{"compound": "rhombohedral ordered La₂Sn₁.₅Ge₀.₅O₇", "space_group": "R-3m", "method": "HSE06", "calculated direct gap E_g^dir [eV]": 4.29}
{"compound": "orthorhombic potassium lutetium double molybdate", "space_group": "Pbcn", "method": "HSE06", "calculated direct gap E_g^dir [eV]": 4.98}
{"compound": "orthorhombic CuInHfSe₃", "space_group": "Cmcm", "method": "HSE06", "calculated direct gap E_g^dir [eV]": 0.94}
{"compound": "monoclinic scandium niobate", "space_group": "P2₁/c", "method": "HSE06", "calculated direct gap E_g^dir [eV]": 3.57, "mass per unit volume [g/cc]": 4.73, "E_compound − E_competing phases [meV/atom]": 37, "measured": "ScNbO4 (monoclinic wolframite-type, P2/c): band gap 4.8 eV (powder, UV-vis diffuse reflectance)"}
{"compound": "tetragonal silicon dicarbide", "space_group": "P4₃2₁2", "method": "r²SCANh", "calculated direct gap E_g^dir [eV]": 3.43, "mass per unit volume [g/cc]": 3.50, "E_compound − E_competing phases [meV/atom]": 988}
{"compound": "orthorhombic CrVON", "space_group": "Pmm2", "method": "HSE06", "calculated direct gap E_g^dir [eV]": 0.76}
{"compound": "triclinic NH₄Na₂Tl₃Be₂InAlF₁₄", "space_group": "P1", "method": "HSE06", "calculated direct gap E_g^dir [eV]": 4.58}
{"compound": "Fe2HfGe", "space_group": "Fm-3m", "method": "HSE06", "calculated direct gap E_g^dir [eV]": 1.74}
{"compound": "rhombohedral WAsS", "space_group": "R-3m", "method": "HSE06", "calculated direct gap E_g^dir [eV]": 1.34, "calculated electronic band gap E_g with SOC included [eV]": 0.68}
{"compound": "tetragonal YAlN₂", "space_group": "I-42d", "method": "HSE06", "calculated direct gap E_g^dir [eV]": 4.13}
{"compound": "Se5S", "space_group": "C2", "method": "HSE06", "calculated direct gap E_g^dir [eV]": 1.98}
{"compound": "MgAl2S4", "space_group": "R-3m", "method": "HSE06", "calculated direct gap E_g^dir [eV]": 3.17, "measured": "MgAl2S4 (Pnma): band gap 4.33 eV (single crystal, 13 K, optical absorption)"}
{"compound": "orthorhombic CuAuWTe₄", "space_group": "Ama2", "method": "HSE06", "calculated direct gap E_g^dir [eV]": 0.99}
{"compound": "GdFeO3", "space_group": "Pnma", "method": "r²SCAN+U", "calculated direct gap E_g^dir [eV]": 2.69, "calculated electronic band gap E_g with SOC included [eV]": 2.68, "measured": "band gap 2.18 eV (powder, UV-vis diffuse reflectance), band gap 2.21 eV (powder, UV-vis absorption)"}
{"compound": "tetragonal ordered Mg₀.₈Hg₀.₂S", "space_group": "I4/m", "method": "HSE06", "calculated direct gap E_g^dir [eV]": 2.11}
{"compound": "rhombohedral LaY₃Rh₃PtSbTe₃", "space_group": "R3m", "method": "HSE06", "calculated direct gap E_g^dir [eV]": 0.77}
{"compound": "trigonal TmAgTe₂", "space_group": "P3m1", "method": "HSE06", "remark": "4f levels left out", "calculated direct gap E_g^dir [eV]": 2.53}
{"compound": "orthorhombic AcGaN₂", "space_group": "P2₁2₁2₁", "method": "HSE06", "calculated direct gap E_g^dir [eV]": 3.07}
{"compound": "monoclinic Sn₃Te₂Se", "space_group": "Cm", "method": "HSE06", "calculated direct gap E_g^dir [eV]": 0.20}
{"compound": "MgSi2O5", "space_group": "Cmme", "method": "r2SCAN", "calculated direct gap E_g^dir [eV]": 5.72}
{"compound": "Tl3NbS4", "space_group": "I-43m", "method": "HSE06", "calculated direct gap E_g^dir [eV]": 3.13, "measured": "optical gap 2.5 eV (optical transmittance edge)"}
{"compound": "monoclinic Cu₂MgIn₂S₅", "space_group": "Cm", "method": "HSE06", "calculated direct gap E_g^dir [eV]": 1.26}
{"compound": "monoclinic WO3", "space_group": "P21/c", "method": "r2SCAN", "calculated direct gap E_g^dir [eV]": 2.04, "measured": "smallest direct gap 3.5 eV (direct optical gap, photoelectrochemical)"}
{"compound": "1T-PtS2", "space_group": "P-3m1", "method": "HSE06", "calculated direct gap E_g^dir [eV]": 1.40}